Simulation summary

* orthorhombic Al2W3O12: optB88-vdW computed band gap E_g 4.45 eV
* tremolite (Ca2Mg5Si8O22(OH)2): r²SCAN0 (remark: of the electrons alone, at long wavelengths) refr. index 1.58, linear birefringence 0.0260; vs experimental value: refractive index = 1.622 (tremolite, at 589 nm, single value for birefringent mineral), size of the birefringence = 0.026 (tremolite, at 589 nm)
* B1 HoN, on the r2SCAN structure: HISS (remark: 4f levels left out) computed minimum direct band gap 1.90 eV; vs experimental value: HoN (Fm-3m): smallest direct gap = 1.48 eV (film, optical spectroscopy)
* Tl2TeI6 in P21/c: HSEsol atomic volume 39.7 Å³/atom; vs experimental value: volume = 40.12 Å³/atom (diffraction)
* rhombohedral KIO3: B3LYP computed minimum direct band gap 4.40 eV; vs experimental value: KIO3 (P1): optical gap = 4.02 eV (single crystal, 298 K, optical absorption edge)
* B2 ScCu: HSE06+D3 E_f -0.25 eV atom⁻¹
* scheelite-type PbMoO4: B3LYP atomic volume 15.7 Å³/atom; vs experimental value: volume = 14.90 Å³/atom (diffraction)
* LaRu4Sb12 in Im-3: rev-vdW-DF2 bulk modulus 98 GPa; vs experimental value: bulk modulus = 98 GPa
* graphite (C) in P63/mmc: r2SCAN atomic volume 9.2 Å³/atom; vs experimental value: volume = 8.82 Å³/atom (diffraction)
* filled skutterudite CeFe4P12 in Im-3: OFR2 bulk modulus 166 GPa; vs experimental value: bulk modulus = 162 GPa (filled skutterudite, high-pressure X-ray diffraction)
* K3YF6 in P21/c: rev-vdW-DF2 length of lattice vector a 6.302 Å, unit cell dimension b 6.589 Å, unit-cell parameter c 10.855 Å, lattice angle β 124.18 °; vs experimental value: a = 6.338, b = 6.543 Å (single crystal, single-crystal X-ray diffraction, on the paper's own axes)
* LiYF4 in I41/a: LDA atomic volume 11.3 Å³/atom; vs experimental value: volume = 11.93 Å³/atom (diffraction)